Benchmark for MnC12N4H8Se2Cl2 (P-1)

Volume
- calculated, r2SCAN+rVV10: 12.06 Å³/atom
- lab: 12.43 Å³/atom (100 K, diffraction)